Calculations on KHI$_2$ (space group #140) ((001) biaxial strain, ε$_∥$ = +3%, ε$_⊥$ = 0) with r2SCAN yield a static k value of 12.1.
With r2SCAN, we obtain for Sr$_3$Ti$_2$SnO$_9$ (space group #164) (remark: doubtful: two programs disagree under PBEsol) a static k value of 91.1.
With PBEsol, we obtain for niobia (space group #12) a static k value of 30.0. As measured, Nb2O5 (amorphous) has a static permittivity of 40.
Calculations on InAl$_3$P$_3$As (space group #25) ((001) biaxial strain, ε$_∥$ = +1.5%, ε$_⊥$ = 0) with PBEsol yield a static k value of 11.8.
With r2SCAN, we obtain for Cs2RbAlF6 (space group Fm-3m) a static k value of 7.0.
Calculations on Sn$_2$Cd$_3$SSe$_4$ (space group #44) with r2SCAN yield a static k value of 9.2.
With r2SCAN, we obtain for calcium tungsten oxide (space group #13) a static k value of 13.7. Measurements on CaWO4 (I41/a) find a static permittivity of 10.7 (powder, microwave permittivity measurement).
With r2SCAN, we obtain for Mg$_2$CuGaSe$_4$ (space group #121) (ε = +2.4% along [110], all other strain components zero) a static k value of 8.8.
Calculations on LuFCl2 (space group C2/c) (at 8 GPa) with PBEsol yield a static k value of 9.4.
With PBEsol, we obtain for Sr$_2$PtO$_4$ (space group #65) (in the Ca$_2$PtO$_4$ lattice) (remark: doubtful) a static k value of 12.5.
With PBEsol, we obtain for CdSn$_2$O$_5$ (space group #63) (remark: doubtful) a static k value of 11.2.
Calculations on Y$_2$W$_2$O$_9$ (space group #2) with PBEsol yield a static k value of 21.8.
With PBEsol, we obtain for RbKCa$_2$Sb$_2$ (space group #99) a static k value of 12.9.
Calculations on GaSc$_2$Al$_2$N$_5$ (space group #5) with PBEsol yield a static k value of 11.2.
With r2SCAN, we obtain for AgBS$_2$ (space group #122) a static k value of 9.4.
With PBEsol, we obtain for LiZrRhSn (space group F-43m) a static k value of 28.7.
With r2SCAN, we obtain for Sn$_2$OFBr (space group #67) (+1.8% [010]/[001] shear strain) a static k value of 46.3.
With r2SCAN+D3(BJ)-ATM, we obtain for NiAs-type magnesium telluride ((0001) biaxial strain, ε$_∥$ = +1.5%, ε$_⊥$ = 0) a static k value of 19.1. Experimentally, unstrained MgTe (β, wurtzite, P63mc) has a static permittivity of 6.1.
Calculations on PbB2Se4 (space group I422) with PBEsol yield a static k value of 30.2.
With PBEsol, we obtain for FrAu2CuSe2 (space group C2/m) (-2% uniaxial strain along [010]) a static k value of 8.8.
Calculations on BaCu2GeS4 (space group P3121) with PBEsol (remark: doubtful) yield a static k value of 11.7.
With PBEsol, we obtain for Br$_{6}$K$_{2}$LaRb (space group R3) a static k value of 5.7.
With PBEsol, we obtain for CsAcSeS (space group P2/m) a static k value of 12.8.
With PBEsol, we obtain for ZrTi$_2$Pt$_3$Si$_3$ (space group #156) a static k value of 22.3.